crystal, space group, system, method, remark, result, experimental value
VWS₄, -, "two-dimensional (2D) nanosheet, ε_biax = +3% in plane", GGA-PBE, -, vacuum work function 5.94 eV, -
TaSiC₂, P6₃mc, -, GGA-PBEsol, -, mean atomic volume 12.2 Å3/atom, -
cubic SnBaO₃, Pm-3m, "under uniaxial strain of +1% in the [001] direction, other dimensions fixed", GGA-PBEsol, -, calculated direct band gap 1.190 eV, "unstrained SnBaO3 (cubic perovskite, Pm-3m): smallest direct gap 3.1 eV (single crystal, optical transmission)"
WS2, P63/mmc, "+3.6% biaxial strain in the (0001) plane, other dimensions held", MS2, -, directionally averaged hole effective mass (harmonic mean) 0.549 mₑ, "WS2 (single layer, P63/mmc): hole mass 0.39 m_e (monolayer, film, 300 K, parabolic fit of ARPES bands)"
Sc₂YLaO₆, Cm, (001)-plane biaxial strain: -1%, SevenNet-0 (machine-learned potential), -, "E_strain 0.705 meV per atom; average in-plane normal stress (+ tensile, − compressive) -0.830 GPa", -
Hf₂SrBaO₆, P4/mmm, (001)-plane biaxial strain: +1.5%, PET-OMat-S (machine-learned potential), -, mean atomic volume 14.8 Å3/atom, -
Al₂Ga₂P₃As, Pm, (100)-plane biaxial strain: +2.4%, PET-OMAD-S (machine-learned potential), -, mean atomic volume 21.6 Å3/atom, -
FeInLi₂O₄, I-4m2, strained +2.4% in shear between [100] and [001], DFT-LDA, -, net spin moment 0.33 μB per atom, -
cubic double perovskite NbYBa₂O₆, -, -1.5% [111] uniaxial strain, GGA-PBEsol, -, E_strain 1.903 meV per atom; stress along the uniaxial loading direction (positive for tension) -2.689 GPa, -
FeSc₂Se₄, Fd-3m, -, PET-OMat-S (machine-learned potential), -, longitudinal acoustic velocity (polycrystalline average) 4.232 km s⁻¹; polycrystalline transverse sound velocity 1.854 km s⁻¹; Debye temperature ΘD from the average sound velocity 216.2 K, -
TaSi4C5, P3m1, -, PET-OMat-S (machine-learned potential), -, formation energy from the elements -0.11 eV per atom, -
NbLiO₃, C2/m, +0.8% [010] uniaxial strain, DFT-LDA, doubtful, directionally averaged hole effective mass (harmonic mean) 1.397 mₑ, -
TiSi2O6, C222, -, r²SCAN, -, calculated direct band gap 4.592 eV, -
Sb₂AlAs₃, P3m1, -, GGA-PBE, -, formation energy from the elements -0.02 eV per atom, -
ThCo2Ge2, P4/nmm, -, r²SCAN, -, formation energy from the elements -0.53 eV per atom, -
HfTi₂Sr₃O₉, P4/mmm, (001)-plane biaxial strain: +1.5%, GGA-PBE, doubtful, directionally averaged hole effective mass (harmonic mean) 1.327 mₑ, -
Ni₂Co₂SiGe₃, Pm, "under uniaxial strain of -3% in the [010] direction, other dimensions fixed", GGA-PBE, -, mean density of states in a window of roughly ±0.2 eV centred on EF 0.366 states/eV per atom, -
TaKS₃, R3m, at p = 4 GPa, PBE0, -, calculated band gap 1.52 eV, -
LiSrGaP2, I-4m2, -1% uniaxial strain along [110], SevenNet-l3i5 (machine-learned potential), without LO-TO splitting, highest-frequency Γ mode without LO–TO splitting 420 cm⁻¹, -
MoVO₅, I4mm, -, GGA-PBEsol, -, formation energy from the elements -2.08 eV per atom, -
Nb8As3P5, Cm, "+3% biaxial strain in the (001) plane, other dimensions held", r²SCAN, "doubtful: the average over energy may be far from the value at the Fermi level itself, and can even change the other way", mean density of states in a window of roughly ±0.4 eV centred on EF 0.275 states/eV per atom, -
ordered W₀.₅Mo₀.₅S₂, P2/m, -, PBE+D3(BJ), -, mean atomic volume 17.0 Å3/atom, -
ReNbS₂Se₂, P3m1, -, DFT-LDA, -, mean density of states in a window of roughly ±0.2 eV centred on EF 0.766 states/eV per atom; highest spin moment of any atom 0.000 Bohr magnetons, -
MoTe₂, P2₁/m, +0.5% [010] uniaxial strain, DFT-LDA, -, mean density of states in a window of roughly ±0.4 eV centred on EF 0.367 states/eV per atom, -